First-principles data

When Eu2Fe17B3 (R-3m, No. 166) is calculated with PBE+U, the unit cell dimension a is 8.836 angstrom and the unit cell dimension c is 12.47 angstrom. When TiSiC2 (P3m1, No. 156) is calculated with DFT-PBEsol (remark: doubtful), the m_e* is 1.02 mₑ. We ran PET-OMat-S (machine-learned potential) on tantalum(V) oxide (Cmmm, No. 65) (-1.5% uniaxial strain along [100]) and found that its strain energy per atom is 2.442 meV atom⁻¹ and its uniaxial normal stress (compression negative) is -3.675 GPa. We ran DFT (LDA) on SnGe3Se3Te (Pm, No. 6) and found that its calculated E_g^dir is 0.481 eV. We ran DFT (LDA) on AlSbSeTe2 (R3m, No. 160) and found that its c44 is 13.82 GPa and its Poisson's ratio (Hill) is 0.299. When Cr2NF (R-3m, No. 166) (on the lattice of Fe2NF) is calculated with DFT-PBEsol (remark: doubtful), the average DOS within approximately ±0.2 eV of the Fermi level is 0.954 states/eV per atom and the average v_F is 2.060 10⁵ m/s. When MoGe2 (Pnma) (-1.5% biaxial strain in the (001) plane) is calculated with DFT-PBEsol, the average DOS within approximately ±0.4 eV of the Fermi level is 0.145 states/eV per atom, the strain energy per atom is 8.472 meV atom⁻¹ and the mean in-plane stress σ_∥ (positive = tensile) is -5.815 GPa. When Sn3N4 (I-43d) is calculated with MACE-MPA-0 (machine-learned potential), the average volume per atom is 15.5 Å3/atom. When Ba2SnRuO6 (Fm-3m, No. 225) is calculated with SevenNet-l3i5 (machine-learned potential), the shear modulus (VRH average) is 69.80 GPa, the E_VRH is 181.2 GPa, the c11 is 242.3 GPa, the c12 is 102.8 GPa, the c44 is 69.83 GPa and the Poisson's ratio (Hill) is 0.298. When Mg4HfSiO8 (F-43m) is calculated with DFT-PBEsol, the c44 is 81.00 GPa, the Poisson's ratio (Hill) is 0.304, the longitudinal wave velocity of the polycrystalline aggregate is 7.235 km s⁻¹, the polycrystalline shear wave velocity is 3.840 km s⁻¹ and the θ_D from the mean sound velocity is 583.9 K. We ran DFT-PBE on TaSi3C4 (Cm) and found that its calculated band-gap energy is 0.00 eV. When orthorhombic nickel monogermanide (-1.2% biaxial strain in the (001) plane) is calculated with DFT-PBE, the average DOS within approximately ±0.2 eV of the Fermi level is 0.357 states/eV per atom, the strain energy per atom is 2.526 meV atom⁻¹ and the mean in-plane stress σ_∥ (positive = tensile) is -2.372 GPa. We ran PBE+D3(BJ) on NbMo3S8 (P-6m2, No. 187) (-1.5% uniaxial strain along [0001]) and found that its average volume per atom is 17.3 Å3/atom. We ran PET-OMat-S (machine-learned potential) on Rb2LiTe3 (Cmcm, No. 63) and found that its formation energy per atom is -0.76 eV/atom. When GeScGaS4 (I-4m2, No. 119) is calculated with PET-MAD-S 1.6 (machine-learned potential), the lowest zone-center optical phonon frequency (negative if imaginary) is -110.0 cm-1. We ran DFT-PBEsol on LiCuO (C2/c) (at 2.5 GPa) and found that its calculated band-gap energy is 0.19 eV. When Ni4MnC2Si (I4/mcm) is calculated with DFT-PBE, the unit cell dimension a is 5.168 angstrom and the unit cell dimension c is 11.68 angstrom. When PtPd2Ni3Si3 (Amm2, No. 38) (+0.8% biaxial strain in the (010) plane) is calculated with PET-OMAD-S (machine-learned potential), the strain energy per atom is 1.189 meV atom⁻¹ and the mean in-plane stress σ_∥ (positive = tensile) is 1.851 GPa. When Ba3SrNb2O9 (P6_3/mmc, No. 194) (-2.25% biaxial strain in the (0001) plane) is calculated with DFT-PBE, the strain energy per atom is 9.643 meV atom⁻¹ and the mean in-plane stress σ_∥ (positive = tensile) is -4.038 GPa. We ran DFT-PBE on lanthanum metal (Im-3m, No. 229) (at 2 GPa) and found that its average volume per atom is 36.7 Å3/atom. Experiment gives La (Fm-3m) at ambient pressure a volume of 37.03 Å³/atom (diffraction). When GaAlAsSb (P3m1) (on the lattice of GaAlPSb) is calculated with DFT-PBE, the shear modulus (VRH average) is 34.06 GPa, the E_VRH is 88.16 GPa, the c11 is 123.2 GPa, the c12 is 51.61 GPa and the c13 is 37.80 GPa. When Sc2Ru3Pd3C2 (P-4m2) is calculated with PET-OMat-S (machine-learned potential), the c44 is 23.55 GPa, the Poisson's ratio (Hill) is 0.378, the longitudinal wave velocity of the polycrystalline aggregate is 5.455 km s⁻¹, the polycrystalline shear wave velocity is 2.415 km s⁻¹ and the θ_D from the mean sound velocity is 336.2 K. We ran PET-OMat-S+D3(BJ) (machine-learned potential) on indium oxide bromide (Pmmn, No. 59) (+4.5% uniaxial strain along [010]) (remark: without LO-TO splitting) and found that its top zone-centre optical mode is 533 cm-1. We ran DFT-PBEsol on Pb2HfSnO6 (Pmm2, No. 25) and found that its calculated E_g^dir is 2.439 eV. When 2H-tungsten(IV) telluride is calculated with rVV10, the unit cell dimension a is 3.597 angstrom, the unit cell dimension c is 14.26 angstrom, the calculated density is 9.126 g/cm³, the average nearest-neighbor distance is 2.768 angstrom and the shortest interatomic distance involving W is 2.768 angstrom. When WTe2 (orthorhombic, Pmn21) is measured, the density is 9.43 g/cm³ (298 K). We ran DFT-r2SCAN on zirconium(III) chloride (P6_3/mcm, No. 193) (remark: doubtful: the k-points may have missed a band edge, or a crossing of bands) and found that its average DOS within approximately ±0.2 eV of the Fermi level is 0.063 states/eV per atom. We ran PBE+U on half-Heusler ErNiSb (F-43m, No. 216) and found that its magnetic moment is 1.00 μ_B/atom. We ran DFT-PBEsol on Mg5ZnO6 (C2/m, No. 12) and found that its average volume per atom is 9.4 Å3/atom. We ran optB86b-vdW+U on EuPtAlGe2 (Imm2, No. 44) and found that its calculated band-gap energy is 0.00 eV. We ran DFT (LDA) on Zn5Ge3O8 (Cm, No. 8) and found that its m_e* is 0.17 mₑ. When GeSi9 (Cm, No. 8) is calculated with HSE06@PBE, the calculated band-gap energy is 1.11 eV. When HgZnS2 (P3m1, No. 156) (-2.4% biaxial strain in the (0001) plane) is calculated with DFT (LDA), the strain energy per atom is 8.209 meV atom⁻¹ and the mean in-plane stress σ_∥ (positive = tensile) is -2.582 GPa.